r2SCAN+U gives ZnNiO2 (space group P4/mmm) a V/N of 9.4 Å^3/atom.
LDA gives AlCo2Si2 (space group P-3m1) a V/N of 11.7 Å^3/atom.
HSE06 gives TlSrTaO4 (space group Cmc21) a theoretical lowest direct bandgap of 2.79 eV, a density ρ of 8.21 g/cm³ and an energy above the convex hull of competing phases of 60 meV/atom.
r²SCAN predicts that K2O6RuTa (space group P4/mmm) has an energy above the convex hull of competing phases of 23 meV/atom.
r²SCAN gives RbCu4SeS3 (space group P-6m2) a net spin moment of 0.00 Bohr magnetons per atom.
r²SCAN predicts that AsHgK (space group P4/nmm) has a density ρ of 6.20 g/cm³, an energy above the convex hull of competing phases of 121 meV/atom, a cohesive energy (E_coh) of 1.73 eV atom⁻¹ and an electronic DOS g(E_F) of 0.171 per eV per atom.
vdW-DF3-opt2 predicts that CdSiTe3 (space group C2/m) has a ΔE_f of -0.10 eV atom⁻¹.
r2SCANh predicts that CaP2Si (space group I-42d) has a ΔE_f of -0.81 eV atom⁻¹.
PBE predicts that cryolite-type Cl6Na3Y (space group P21/c) has a V/N of 26.3 Å^3/atom. Experiment gives it a volume of 25.23 Å³/atom (293 K, diffraction).
r²SCAN predicts that GdKO5RbTa (space group P4/nmm) has a density ρ of 6.04 g/cm³, an energy above the convex hull of competing phases of -7 meV/atom and a cohesive energy (E_coh) of 6.00 eV atom⁻¹.
HSE06 gives LuO4Rb2Y (space group Pnnm) a theoretical lowest direct bandgap of 5.25 eV, a density ρ of 6.20 g/cm³ and an energy above the convex hull of competing phases of 0 meV/atom.
PBE predicts that SrY2O4 (space group Cmcm) has a ΔE_f of -3.30 eV atom⁻¹.